First-principles data

| Compound | Space group | Method | Electronic permittivity by r2SCAN | experiment |
|---|---|---|---|---|
| Ba3Cu2S2F4 | Cmmm | r2SCAN meta-GGA | 4.03 | - |
| In2Ba3P4 | C2/c | r2SCAN meta-GGA | 8.49 | - |
| TaLuPbSrO6 | R3 | r2SCAN meta-GGA | 4.93 | - |
| akimotoite (MgSiO3) | R-3 | r2SCAN meta-GGA | 3.00 | MgSiO3 (Pbca): electronic permittivity 2.66 (along c, 60 K, polarised infrared reflectance) |
| AgCsCl2 | I-4m2 | r2SCAN meta-GGA | 3.03 | - |
| NaBaP | P-62m | r2SCAN meta-GGA | 7.31 | - |
| Ag2CaGeS4 | I222 | r2SCAN meta-GGA | 6.28 | - |
| Na3SbO4 | P2/c | r2SCAN meta-GGA | 3.01 | - |